## Pt [Fm-3m, no. 225], (243) surface, vicinal to (111), no surface reconstruction
PBEsol results
remark: not checked against measurements
work function: 5.63 eV
observed: Pt (fcc, Fm-3m): work function 5.65 eV (298 K)

## RuO₂ [P4₂/mnm, no. 136], (100) surface, structure type: rutile, slab thickness: 17.9 Å, surface cell: 1×1 (relaxed), atomic plane spacing at cut: 0.50 Å, termination: O (both sides)
r2SCAN results
work function: 5.78 eV
observed: RuO2 (P42/mnm): work function 4.95 eV (uniformly oxidised above 600 C)

## Ni [Fm-3m, no. 225], (243) surface, vicinal to (111), no surface reconstruction
LDA on rescaled PBEsol geometries results
remark: not checked against measurements
work function: 5.13 eV
observed: Ni (Fm-3m): work function 4.91 eV (approximate, photoelectric threshold)

## Pt₂Si [I4/mmm, no. 139], (110) surface, slab: 16.7 Å, cut: stepped, 2D cell: 5.58 Å × 5.96 Å
r2SCAN results
work function: 5.12 eV
observed: Pt2Si (I4/mmm): work function 5.17 eV (photoemission in ultrahigh vacuum)